First-principles data

PET-OMAD-S+D3(BJ) (machine-learned potential) run on Sb4SSeTe4 (Pm) finished: bulk elastic modulus = 51 GPa
PET-OMAD-S (machine-learned potential) run on mercury thallium lead chloride HgTl2PbCl4 (No. 12) finished: bulk elastic modulus = 19 GPa
DFT (PBEsol) run on Ti4AsSbBi2 (No. 10) finished: bulk elastic modulus = 95 GPa
DFT (PBEsol) run on Al4N2PSb (No. 6) finished: bulk elastic modulus = 108 GPa
rVV10 run on Au4H4Se3S (No. 8) finished: bulk elastic modulus = 21 GPa
hybrid DFT (HSE06) run on yttrium nickel platinum carbide Y2NiPtC (No. 123) finished: bulk elastic modulus = 126 GPa
DFT (PBEsol) run on potassium tin antimonide KSnSb (No. 160) finished: bulk elastic modulus = 23 GPa
DFT (LDA) run on GaAlPSb (No. 25) finished: bulk elastic modulus = 71 GPa
DFT (PBEsol) run on MgCuSn (F-43m) finished: bulk elastic modulus = 73 GPa
PET-MAD-S 1.6 (machine-learned potential) run on lutetium aluminum gallium nitride Lu2AlGaN4 (No. 12) finished: bulk elastic modulus = 207 GPa
hybrid DFT (HSE06) run on calcium iridium ruthenium silicide CaIrRuSi2 (No. 119) finished: bulk elastic modulus = 139 GPa
DFT (PBEsol) run on Ba3MoO6 (C2/m) finished: bulk elastic modulus = 99 GPa
PET-OMat-S (machine-learned potential) run on BaSrSbI (R3m) finished: bulk elastic modulus = 20 GPa
DFT (PBEsol) run on V2IrRh5 (I4/mmm) finished: bulk elastic modulus = 299 GPa
DFT (PBEsol) run on KLuO2 (R3m) finished: bulk elastic modulus = 89 GPa
DFT (PBEsol) run on scheelite-type lead molybdate finished: bulk elastic modulus = 75 GPa; vs experimental value: bulk modulus = 67 GPa (scheelite, high-pressure powder x-ray diffraction)